Simulation summary

At the HSEsol level, Br3Ca3P [Pm-3m, no. 221] (-1.5% uniaxial deformation along [001]) shows a calculated Eg of 2.4 eV.
At the rev-vdW-DF2 level, WSTe [R3m] (at 2 GPa) shows an a of 3.331 Å, a lattice parameter c of 19.29 Å, a density ρ of 9.230 g/cm^3, an average nearest-neighbour interatomic distance of 2.527 Å, a d_min(S–first shell) of 2.431 Å and a longest S bond length in the first coordination shell of 2.431 Å.
At the PBEsol level, α′-Ag3In [Pm-3m] (+0.5% uniaxial strain along [111]) (remark: doubtful: the k-mesh, or the interpolation on it, may be too coarse) shows an energy difference ΔE with respect to the unstrained lattice of -0.010 meV per atom and a uniaxial tensile stress (negative in compression) of 0.187 GPa.
At the PBEsol level, CaGa2Si2 [P6_3/mmc, no. 194] (lattice fixed to that of CaAl2Si2) (remark: doubtful) shows a D(E) averaged from about 0.2 eV below to about 0.2 eV above EF of 0.258 states/eV per atom.
At the LAK level, O6SiSn2Zr [R3, no. 146] shows a calculated smallest direct gap of 3.120 eV.
At the LAK level, GaMnSn [I4mm, no. 107] ((001) plane strained biaxially by +1.5%, remaining dimensions unchanged) shows a D(E) averaged from about 0.4 eV below to about 0.4 eV above EF of 0.484 states/eV per atom and a largest single-site spin moment (m_max) of 3.931 μ_B.
When Ag2Se (P212121) is measured, the band gap is 0.2 eV (polycrystal). According to LDA, Ag2Se [P2_12_12_1, no. 19] has a calculated Eg of 0.0 eV.
At the PBEsol level, delafossite CuO2Y [R-3m, no. 166] shows a calculated smallest direct gap of 2.649 eV.
According to r2SCAN, CMo2Si2Sr [P4/mmm, no. 123] (under +3.6% shear between [100] and [001]) has an average nearest-neighbour interatomic distance of 2.360 Å, a d_min(Si–first shell) of 2.523 Å and a longest Si bond length in the first coordination shell of 2.637 Å.
As measured, FeNbO4 (monoclinic, ordered wolframite type, P2/c) has a highest zone-centre phonon of 818 cm⁻¹ (powder, Raman). At the PBEsol level, FeNbO4 [Cmmm, no. 65] (remark: not the ground state; without LO-TO splitting) shows a top zone-centre optical mode of 731 cm-1.
According to PET-MAD-S 1.6 (machine-learned potential), AgSe2Tl [R-3m, no. 166] (-1.2% equibiaxial strain in (11-20)) (remark: without LO-TO splitting) has a top zone-centre optical mode of 136 cm-1.
At the r2SCAN level, CdLa3O [Pm-3m, no. 221] (+1% uniaxial deformation along [110]) (remark: doubtful) shows a D(E) averaged from about 0.2 eV below to about 0.2 eV above EF of 0.625 states/eV per atom.